{"compound": "Pb2SnTiO6", "space_group": "P4mm", "method": "r2SCAN+rVV10", "bulk elastic modulus [GPa]": 136}
{"compound": "Co", "space_group": "Fm-3m", "method": "revPBE", "bulk elastic modulus [GPa]": 196, "lab value": "bulk modulus = 187 GPa (fcc)"}
{"compound": "ordered Ge0.5Sn0.5O", "space_group": "P4mm", "method": "DFT-PBEsol", "bulk elastic modulus [GPa]": 49}
{"compound": "ordered W0.5Mo0.5N", "space_group": "Pmc21", "method": "SevenNet-l3i5 (machine-learned potential)", "bulk elastic modulus [GPa]": 332}
{"compound": "Ru", "space_group": "Fm-3m", "method": "DFT-PBEsol", "bulk elastic modulus [GPa]": 343, "lab value": "Ru (P63/mmc): bulk modulus = 320.8 GPa (300 K)"}
{"compound": "half-Heusler TiNiSn", "method": "DFT-PBE", "bulk elastic modulus [GPa]": 125, "lab value": "bulk modulus = 124.9 GPa"}
{"compound": "TaWCrC", "space_group": "P3m1", "method": "MACE-MPA-0 (machine-learned potential)", "bulk elastic modulus [GPa]": 207}
{"compound": "In2YAlN4", "space_group": "Cm", "method": "DFT-PBE", "bulk elastic modulus [GPa]": 128}
{"compound": "ordered Ga0.8Al0.2P0.2As0.8", "space_group": "R3m", "method": "GFN1-xTB (tight binding)", "bulk elastic modulus [GPa]": 59}
{"compound": "ordered AgTa0.5Nb0.5O3", "space_group": "R3", "method": "SevenNet-0 (machine-learned potential)", "bulk elastic modulus [GPa]": 124}
{"compound": "Ba3S2Se", "space_group": "P-6m2", "method": "SCAN", "bulk elastic modulus [GPa]": 43}
{"compound": "B2NP", "space_group": "P3m1", "method": "PET-OMat-S (machine-learned potential)", "bulk elastic modulus [GPa]": 209}